Calculations on AgI<sub>4</sub>Rb<sub>2</sub>Tl [No. 10] with SevenNet-0+D3(BJ) (machine-learned potential) yield a frequency of the lowest Γ-point optical mode (negative values denote imaginary frequencies) of -28.45 cm⁻¹.
Calculations on K<sub>2</sub>O [No. 62] with MACE-MPA-0 (machine-learned potential) yield an E<sub>f</sub> of -1.1 eV per atom. As measured, K2O (Fm-3m) has a formation enthalpy of -361.5 kJ/mol, or -1.249 eV/atom (298 K).
Calculations on Be<sub>2</sub>MgSe<sub>3</sub> [No. 9] with PET-OMat-S (machine-learned potential) yield an atomic volume of 20 Å³ per atom.
With HISS+SOC, we obtain for ordered BaHf<sub>0.5</sub>Ti<sub>0.5</sub>RhSb<sub>2</sub> [No. 21] an atomic volume of 26 Å³ per atom.
Calculations on PtRuW<sub>2</sub> [No. 123] with TPSS yield a computed band gap E<sub>g</sub> of 0.0 eV.
With BEEF-vdW, we obtain for Nb2Ru [I4/mmm] a DOS near E<sub>F</sub> (about ±0.2 eV) of 0.974 states/eV per atom, a mean magnitude of the group velocity on the Fermi surface of 3.852 10⁵ m/s, a Drude plasma energy ħω_p averaged over directions of 5.450 eV, a free-carrier plasma energy in the ab plane of 5.695 eV, a Drude ħω_p (c-axis component) of 4.922 eV and an orientation-averaged ρλ product of 8.717 10⁻¹⁶ Ω m².
With HSE06, we obtain for Al<sub>2</sub>AsIn<sub>4</sub>PSb<sub>4</sub> [No. 5] an E<sub>f</sub> of -0.3 eV per atom.
With r2SCAN+D3(BJ), we obtain for PbBrI [R-3m] (+2% biaxial strain in the (0001) plane) an elastic strain energy of 2.607 meV per atom and a mean in-plane stress (negative in compression) of 0.523 GPa.
With r2SCAN, we obtain for GaZn<sub>2</sub>Zr [No. 139] a DOS near E<sub>F</sub> (about ±0.2 eV) of 0.526 states/eV per atom and a mean magnitude of the group velocity on the Fermi surface of 5.807 10⁵ m/s.
Calculations on ε-Bi2O3 [Pccn] with LDA yield an atomic volume of 17 Å³ per atom. Experimentally, it has a volume of 17.62 Å³/atom (293 K, diffraction).
With r2SCAN, we obtain for ordered Zr<sub>0.5</sub>Hf<sub>0.5</sub>Ru [No. 225] an electron-phonon mass enhancement parameter λ of 0.133 and an average distance an electron travels between collisions at 300 K of 38.59 nm.
Calculations on AgCl<sub>4</sub>Li<sub>3</sub> [No. 160] with r2SCAN yield a frequency of the lowest Γ-point optical mode (negative values denote imaginary frequencies) of 21.13 cm⁻¹, a direction-averaged optical dielectric constant of 2.668, an orientationally averaged refractive index in the long-wavelength limit of 1.633 and a Δn (n<sub>e</sub> − n<sub>o</sub>) of 0.002.
With r2SCAN+D3(BJ), we obtain for ordered ZnS<sub>0.4</sub>Se<sub>0.4</sub>Te<sub>0.2</sub> [No. 119] an atomic volume of 22 Å³ per atom.
Calculations on Al4NPAs2 [Amm2] with PBEsol yield an E<sub>f</sub> of -0.5 eV per atom.
Calculations on BBrCd<sub>2</sub>ClKO<sub>3</sub> [No. 146] (cell parameters taken from RbCd<sub>2</sub>BO<sub>3</sub>BrCl) with LDA yield a computed E<sub>g</sub>^dir of 3.004 eV.
Calculations on NbSc<sub>4</sub>Te<sub>4</sub> [No. 12] with PBEsol (remark: without LO-TO splitting) yield a top zone-centre optical mode of 238 cm⁻¹.
With r2SCAN, we obtain for Ag<sub>3</sub>Zr<sub>2</sub> [No. 129] a lattice constant a of 3.515 angstrom, a length of lattice vector c of 15.64 angstrom, a crystallographic density D<sub>x</sub> of 8.700 g/cc, a mean NN distance of 2.897 angstrom, a shortest bond length from Ag to its first coordination sphere of 2.853 angstrom and a maximum distance from Ag to its first-shell neighbors of 3.515 angstrom.
Calculations on GePt<sub>3</sub>Si<sub>2</sub> [No. 8] with PBEsol (remark: doubtful: it relaxed to a cell whose proportions differ from the given one's by over 8%) yield a DOS near E<sub>F</sub> (about ±0.2 eV) of 0.377 states/eV per atom, a G<sub>H</sub> of 24.32 GPa, an E<sub>VRH</sub> of 68.94 GPa, a Drude plasma energy ħω_p averaged over directions of 6.032 eV, a free-carrier plasma energy in the ab plane of 6.529 eV and a Drude ħω_p (c-axis component) of 4.888 eV.
With HSE06, we obtain for MgCd2Sn [P4/mmm] a DOS near E<sub>F</sub> (about ±0.2 eV) of 0.332 states/eV per atom.
With PBEsol, we obtain for AlCNSi [No. 156] (-1.5% equibiaxial strain in (11-20)) a frequency of the lowest Γ-point optical mode (negative values denote imaginary frequencies) of 240.5 cm⁻¹, an average lattice thermal conductivity at 300 K of 320.0 W/(m K), a phonon thermal conductivity κ<sub>ph</sub> in the plane normal to c at 300 K of 359.6 W/(m K), a κ<sub>L</sub> along the c axis at 300 K of 241.0 W/(m K) and an average κ<sub>L</sub> at 300 K (isotopically pure) of 331.1 W/(m K).
Calculations on cubic O<sub>2</sub>Sn [No. 205] with LDA yield an atomic volume of 11 Å³ per atom. In the lab, O2Sn (P42/mnm) shows a volume of 11.92 Å³/atom (diffraction).
Calculations on CaCl<sub>4</sub>CsRb [No. 107] (+1.2% equibiaxial strain in (001)) with PET-OMat-S (machine-learned potential) yield an elastic strain energy of 1.189 meV per atom and a mean in-plane stress (negative in compression) of 0.431 GPa.
Calculations on ordered Sc<sub>2</sub>Se<sub>1.5</sub>S<sub>0.5</sub>Te [No. 5] (+1% equibiaxial strain in (010)) with PET-MAD-S 1.6+D3(BJ) (machine-learned potential) yield an atomic volume of 26 Å³ per atom.
With r2SCAN+rVV10, we obtain for AgGaPd<sub>2</sub> [No. 123] a DOS near E<sub>F</sub> (about ±0.2 eV) of 0.284 states/eV per atom, a mean magnitude of the group velocity on the Fermi surface of 8.906 10⁵ m/s, a Drude plasma energy ħω_p averaged over directions of 6.761 eV, a free-carrier plasma energy in the ab plane of 6.217 eV, a Drude ħω_p (c-axis component) of 7.733 eV and an orientation-averaged ρλ product of 11.14 10⁻¹⁶ Ω m².